Benchmark for Cs2MgGe3Se8 (P212121)

Volume. Calculations give 30.39 Å³/atom with vdW-DF-cx, 28.37 Å³/atom with DFT (LDA), 31.51 Å³/atom with r2SCAN+D4, 32.65 Å³/atom with r2SCANh, 34.97 Å³/atom with DFT-PBE, 30.76 Å³/atom with r2SCAN+rVV10, 30.76 Å³/atom with DFT-PBEsol, 32.69 Å³/atom with DFT-r2SCAN, 32.17 Å³/atom with SCAN, 34.17 Å³/atom with PBE0, 32.34 Å³/atom with r2SCAN-L, 34.26 Å³/atom with AM05, 29.29 Å³/atom with HSE06+D3 and 34.29 Å³/atom with DFT-HSE06. In the lab it is 30.95 Å³/atom (293 K, diffraction).

Band gap. Calculations give 2.60 eV with r2SCANh, 1.84 eV with revTPSS, 1.54 eV with DFT-PBE, 3.36 eV with r2SCAN0, on the r2SCAN+rVV10 structure, 1.28 eV with rev-vdW-DF2, 1.46 eV with DFT-PBEsol, 1.96 eV with DFT-r2SCAN, 2.44 eV with HSE06 with spin-orbit coupling, on the r2SCAN+rVV10 structure, 2.20 eV with PBEsol-1/2, on the r2SCAN+rVV10 structure, 1.94 eV with r2SCAN+D4, 2.91 eV with GLLB-SC, on the r2SCAN+rVV10 structure, 1.27 eV with DFT (LDA), 3.34 eV with PBE0 and 1.37 eV with vdW-DF-cx. In the lab it is 2.04 eV (orthorhombic).